Simulation summary

Compound & Symmetry & System & Method & Remark & Calculated energy band gap [eV] & observed \\
\hline
SnSi4Ge5 & R3m & - & LDA & - & 0.00 & - \\
rhenium silver chloride (ReAg₂Cl₆) & R3̄ & (0001) biaxial strain, ε_∥ = -2.4%, ε_⊥ = 0 & rev-vdW-DF2 & - & 0.42 & - \\
tin sulfide (SnS₂) & I4̄2d & shear strain of +3.6% between the [001] and [110] directions & PBE0@PBE & - & 3.19 & unstrained SnS2 (2H, P-3m1): band gap 2.2 eV (indirect) \\
potassium gadolinium iridium selenide (KGdIr₂Se₆) & P4/mmm & (001) in-plane biaxial strain of +2.4% & GGA-PBE & - & 0.00 & - \\
MgGeN₂ & P6̄m2 & - & GGA-PBE & - & 0.00 & MgGeN2 (Pna21): band gap 4.28 eV (film, optical transmittance) \\
LaLuTaNbO₈ & P2 & (010) in-plane biaxial strain of +1% & PBE0@PBE & - & 6.23 & - \\
Ge₄SSe₂Te & Pm & uniaxial strain ε = +1.5% along [001] & LDA & - & 0.55 & - \\
TlInClBr & P4mm & -1% uniaxial strain along [001] & PBE0 & - & 2.96 & - \\
PbMn₂GeO₆ & P4mm & - & LDA & - & 0.00 & - \\
Cd4SSe2Te & P3m1 & - & LDA & doubtful: so small a gap may close between the k-points & 0.03 & - \\
AlBN₂ & P3m1 & ε = +2.4% along [0001], all other strain components zero & GGA-PBEsol & - & 3.80 & - \\
Pb3SnTi2O9 & Cm & +1% uniaxial strain along [010] & r2SCAN+SOC & - & 2.64 & - \\
Zn₂SSe & R3m & - & LDA & - & 1.30 & - \\
Pb₃F₅I & Cmc2₁ & - & HSE06@PBE & - & 3.90 & - \\
Ba₃SrZr₂Sn₂O₁₂ & I4mm & - & HSE06 & - & 4.11 & - \\
sodium lithium sulfide (NaLiS₂) & P6₃/mmc & ε = +1.6% along [11̄00], all other strain components zero & GW (G₀W₀@PBEsol) & - & 2.42 & - \\
scandium niobium oxide (ScNbO₄) & Pmc2₁ & - & GGA-PBE & - & 3.12 & ScNbO4 (monoclinic wolframite-type, P2/c): band gap 4.8 eV (powder, UV-vis diffuse reflectance) \\
lead zinc telluride (PbZnTe₂) & R3̄m & - & WC & - & 0.00 & - \\
gallium aluminum nitride (GaAlN₂) & Pm & (010) biaxial strain, ε_∥ = +2.4%, ε_⊥ = 0 & GGA-PBEsol & - & 2.46 & - \\
bismuth sulfide (Bi₂S₃) & - & 2D sheet & HSE06@PBE & - & 1.68 & - \\
Nb-Mo-Co compound NbMoCo₆ & P4/mmm & - & GGA-PBE & - & 0.00 & - \\
hafnium titanium silicide (HfTiSi₄) & Amm2 & ε = +2% along [001], all other strain components zero & GGA-PBE & - & 0.00 & - \\
SiGe₇ & P4̄3m & (110) in-plane biaxial strain of -1% & HSE06 & - & 0.72 & - \\
SnO2 & P6222 & - & HSE06 & - & 3.70 & SnO2 (P42/mnm): band gap 3.6 eV (n-type) \\